We ran DFT (PBEsol) on AlLa₂MnO₆ (P4/mmm) (under an applied pressure of 2.5 GPa) and found that its change in volume is -1.192 %. When a two-dimensional structure of GaS (gallium(II) sulfide) is calculated with HSE06@PBE, the electron affinity is 3.34 eV. We ran EAM (force field) on Ti₂W₅ (Fmmm) (+1.5% [001] uniaxial strain) and found that its volume is 16.5 Å³ per atom. When Co (cobalt) (Fm3̄m) ((001) biaxial strain, ε = -2.4%) is calculated with DFT (PBE), the density of states within about 0.2 eV of the Fermi level is 1.177 states/eV per atom, the mean Fermi velocity is 3.684 10⁵ m/s, the spin polarisation near the Fermi level is -73.75 %, the largest spin moment on one atom is 1.724 μB, the energy relative to the unstrained cell is 12.23 meV/atom and the mean in-plane stress, positive in tension is -7.440 GPa. Experiment gives Co (cubic close-packed (fcc), nanocrystalline, Fm-3m) an ordered moment of 1.8 μB (film, 21.6 nm, for Co, 300 K, SQUID magnetometry). We ran DFT (PBE) on O₆Sr₂TiZr (P4mm) and found that its formation energy is -3.20 eV per atom. We ran DFT (PBEsol) on AlIn₄N₅ (C2/m) (+2% (001) biaxial strain, out-of-plane dimension fixed) (remark: doubtful: the gap is so narrow that the bands may be inverted) and found that its hole mass (harmonic mean over directions) is 0.633 m_e. When MnFe2Pt2Ni7 (Pmmm) is calculated with DFT (PBE), the volume is 12.1 Å³ per atom. We ran DFT (PBE) on La2YLuO6 (P3m1) (remark: doubtful) and found that its hole mass (harmonic mean over directions) is 4.180 m_e. We ran DFT (PBE) on a sheet of SbVN2Cl2 (-1.6% biaxial strain in its plane) (remark: doubtful) and found that its work function is 5.64 eV. When Se₄SnZr (I4̄) is calculated with SevenNet-0 (machine-learned potential), the bulk modulus is 6 GPa. We ran PET-OMAD-S+D3(BJ) (machine-learned potential) on epsilon-indium monoselenide (P6̄m2) ((0001) biaxial strain, ε = -1.6%) and found that its lowest optical phonon at the zone centre (negative if imaginary) is -30.02 cm⁻¹. When Al₂Ga₂InP₅ (Imm2) ((010) biaxial strain, ε = -3.6%) is calculated with vdW-DF-cx, the mean electron effective mass is 0.37 electron masses. When a two-dimensional structure of PtSSe₅Sn₂ (in-plane εxx = εyy = +3%) is calculated with PBE0@PBE, the calculated smallest direct gap is 2.687 eV. When CNbTa (P3m1) ((101̄0) biaxial strain, ε = +3%) is calculated with DFT (r2SCAN) (remark: doubtful: the k-mesh, or the interpolation on it, may be too coarse), the density of states within about 0.2 eV of the Fermi level is 0.275 states/eV per atom. When CdSSeZn (Pmm2) ((001) biaxial strain, ε = -0.8%) is calculated with DFT (PBE), the mean electron effective mass is 0.10 electron masses. When CFeMn₂Sn (P4/mmm) (under an applied pressure of 8 GPa) is calculated with DFT (r2SCAN), the density of states within about 0.2 eV of the Fermi level is 0.725 states/eV per atom, the spin polarisation near the Fermi level is -55.74 % and the largest spin moment on one atom is 3.093 μB. When As₄Ca₃In₂ (Pnnm) ((010) biaxial strain, ε = -1.5%) is calculated with DFT (PBEsol) (remark: doubtful), the energy relative to the unstrained cell is 3.992 meV/atom. We ran GFN1-xTB (tight binding) on titanium dioxide(B) (C2/m) (+3% (001) biaxial strain, out-of-plane dimension fixed) (remark: doubtful) and found that its mean electron effective mass is 2.88 electron masses. Measurements on unstrained TiO2 (anatase, I41/amd) find an electron mass of 1 m_e (smallest effective mass, slightly oxygen-deficient). We ran DFT (PBE) on MoSi₄Ti₂Zr (Pm) (-3% [001] uniaxial strain) and found that its lattice constant a is 5.080 Å, its lattice constant b is 3.759 Å, its lattice constant c is 6.377 Å, its density is 5.391 g/cm³, its mean distance to the nearest neighbour is 2.510 Å and its shortest distance from Zr to its first shell of neighbours is 2.621 Å. We ran PBE+D3 on AsGa₂In₃P₄ (R3m) (under an applied pressure of 8 GPa) and found that its volume is 22.4 Å³ per atom. We ran DFT (r2SCAN) on BKLi₂N₂ (I4/mmm) and found that its hole mass (harmonic mean over directions) is 1.225 m_e. We ran DFT (r2SCAN) on GeSn₇ (P4̄3m) (+1.6% [110] uniaxial strain) and found that its volume is 33.9 Å³ per atom. We ran GFN1-xTB (tight binding) on B₃NP₂ (P3m1) (+1.5% [112̄0] uniaxial strain) and found that its calculated band gap is 0.19 eV. When InGaO3 (Cm) (+1.5% shear strain between [010] and [100]) is calculated with DFT (PBE), the mean distance to the nearest neighbour is 1.977 Å, the shortest distance from Ga to its first shell of neighbours is 1.899 Å and the longest distance from Ga to its first shell of neighbours is 2.125 Å.